## WMo2Ge2Si4 [C2/m]
MS-B86bl results
DOS within ~0.2 eV of EF: 0.090 states/eV per atom

## Zr2SiC [P63/mmc]
DFT-PBEsol results
DOS within ~0.2 eV of EF: 0.345 states/eV per atom

## TaMoRu3Co3 [P-4m2], +2.25% shear strain between [100] and [001]
DFT-r2SCAN results
DOS within ~0.2 eV of EF: 0.847 states/eV per atom
energy relative to the unstrained structure: 3.952 meV/atom
shear stress component: 4.291 GPa

## Nb5MoSn2 [P-4m2]
DFT-r2SCAN results
DOS within ~0.2 eV of EF: 1.071 states/eV per atom

## TiWCSi [R3m], -1.2% (0001) biaxial strain
DFT-r2SCAN results
DOS within ~0.2 eV of EF: 0.743 states/eV per atom
mean magnitude of the group velocity on the Fermi surface: 3.955 10⁵ m/s
energy relative to the unstrained structure: 2.498 meV/atom
mean in-plane normal stress in the tension-positive convention: -2.288 GPa

## V2Cr3Ru [R-3m], on the lattice of Ta2Cr3Ru
DFT (LDA) results
DOS within ~0.2 eV of EF: 1.826 states/eV per atom
largest on-site spin moment: 0.001 μB

## VMn3Se6 [R-3], +1.6% biaxial (0001) strain at constant perpendicular cell length
DFT-PBEsol results
DOS within ~0.2 eV of EF: 0.734 states/eV per atom
spin polarization P close to the Fermi level: -2.85 %
largest on-site spin moment: 3.114 μB
energy relative to the unstrained structure: 2.717 meV/atom
mean in-plane normal stress in the tension-positive convention: 1.607 GPa

## CdHg2Se3 [F222]
optPBE-vdW results
remark: doubtful: the k-mesh, or the interpolation on it, may be too coarse
DOS within ~0.2 eV of EF: 0.289 states/eV per atom

## Sr2Pd4ZnGe3 [P-4m2], same cell size and shape as Sr2Pd4ZnSi3
DFT-r2SCAN results
DOS within ~0.2 eV of EF: 0.465 states/eV per atom

## MnPdP [P-62m], two-up, one-down spin sequence
DFT-PBEsol results
DOS within ~0.2 eV of EF: 0.629 states/eV per atom
spin polarization P close to the Fermi level: -5.77 %
largest on-site spin moment: 2.966 μB
energy relative to the ferromagnetically initialized state: 18.84 meV per Mn atom

## ZrAlGe [Cmcm]
DFT-r2SCAN results
DOS within ~0.2 eV of EF: 0.436 states/eV per atom

## NbCo4Al5 [P4/mmm]
DFT-PBEsol results
DOS within ~0.2 eV of EF: 0.523 states/eV per atom

## CaFePdSi2 [I-4m2]
DFT-PBEsol results
DOS within ~0.2 eV of EF: 0.472 states/eV per atom

## double perovskite Ba2FeMoO6 [Fm-3m], -2.4% biaxial (110) strain at constant perpendicular cell length
SOGGA results
DOS within ~0.2 eV of EF: 0.173 states/eV per atom
spin polarization P close to the Fermi level: -99.44 %
largest on-site spin moment: 3.690 μB
experimental value: unstrained Ba2FeMoO6 (Fm-3m): ordered moment 4.1 μB (for Fe, 10 K, neutron powder diffraction)

## ZrSi2 [P6222]
DFT-PBEsol results
DOS within ~0.2 eV of EF: 0.439 states/eV per atom
GH: 102.5 GPa
VRH Young's modulus: 247.7 GPa
elastic constant C11: 283.9 GPa
elastic constant C12: 70.45 GPa
elastic constant C13: 48.74 GPa
experimental value: ZrSi2 (Cmcm): Young's modulus 234.8 GPa (ceramic, 293 K, hot pressed, grain size 20-30 um)

## Ti8Ir [I4/mmm]
DFT-r2SCAN results
DOS within ~0.2 eV of EF: 1.677 states/eV per atom

## Hf4Co [Ibam]
rMS-RPBEl results
DOS within ~0.2 eV of EF: 1.089 states/eV per atom

## AlB3N3Sb [P-6m2], same cell size and shape as AlB3N3As
DFT (LDA) results
DOS within ~0.2 eV of EF: 0.107 states/eV per atom

## Ga2Se2Te [R3m], same cell size and shape as Sb2Se2Te
DFT-r2SCAN results
DOS within ~0.2 eV of EF: 0.337 states/eV per atom

## HfZrMo2N4 [R3m]
DFT-r2SCAN results
DOS within ~0.2 eV of EF: 0.523 states/eV per atom

## Zr4WMn5 [P4/mmm]
WC results
DOS within ~0.2 eV of EF: 0.878 states/eV per atom
spin polarization P close to the Fermi level: -37.47 %
largest on-site spin moment: 0.891 μB

## TiSe2 [P63mc], -2% biaxial strain in the (0001) plane
r2SCAN+rVV10 results
DOS within ~0.2 eV of EF: 0.276 states/eV per atom

## Co5Ni3 [I-4m2]
r2SCAN-L results
DOS within ~0.2 eV of EF: 0.877 states/eV per atom
spin polarization P close to the Fermi level: -70.86 %
largest on-site spin moment: 1.749 μB

## HfZrOsCo [F-43m]
DFT-PBEsol results
DOS within ~0.2 eV of EF: 0.503 states/eV per atom
mean magnitude of the group velocity on the Fermi surface: 4.081 10⁵ m/s
spin polarization P close to the Fermi level: 39.51 %
GH: 78.87 GPa
VRH Young's modulus: 208.2 GPa
elastic constant C11: 299.9 GPa

## Rh2Pd3 [R-3m], pressurized to 2 GPa
SG4 results
DOS within ~0.2 eV of EF: 1.696 states/eV per atom

## ZrGa2-type TiAl2, +0.75% (100) biaxial strain
DFT-PBEsol results
DOS within ~0.2 eV of EF: 0.441 states/eV per atom
energy relative to the unstrained structure: 1.237 meV/atom
mean in-plane normal stress in the tension-positive convention: 1.670 GPa

## Pt5PbP [P4/mmm], +2.4% biaxial strain in the (110) plane, other dimensions held
r2SCAN+rVV10 results
DOS within ~0.2 eV of EF: 0.342 states/eV per atom
energy relative to the unstrained structure: 24.95 meV/atom
mean in-plane normal stress in the tension-positive convention: 9.554 GPa

## AgCu3Al3 [R3m]
DFT-PBEsol results
DOS within ~0.2 eV of EF: 0.298 states/eV per atom

## Co3Ni [R-3m], -1.5% (0001) biaxial strain
OFR2 results
DOS within ~0.2 eV of EF: 0.971 states/eV per atom
mean magnitude of the group velocity on the Fermi surface: 3.334 10⁵ m/s
spin polarization P close to the Fermi level: -70.38 %
largest on-site spin moment: 1.688 μB

## ordered LaScHf0.5Zr0.5Pt2 [C222]
r2SCAN+SOC results
DOS within ~0.2 eV of EF: 0.798 states/eV per atom

## Zr3S2Se2Te2 [P-3m1], +1% biaxial strain in the (0001) plane
rev-vdW-DF2 results
DOS within ~0.2 eV of EF: 0.224 states/eV per atom
energy relative to the unstrained structure: 1.915 meV/atom
mean in-plane normal stress in the tension-positive convention: 1.197 GPa

## MgRuIn [Amm2], -2.4% (001) biaxial strain
DFT-PBEsol results
remark: doubtful: the average over energy may be far from the value at the Fermi level itself, and can even change the other way
DOS within ~0.2 eV of EF: 0.457 states/eV per atom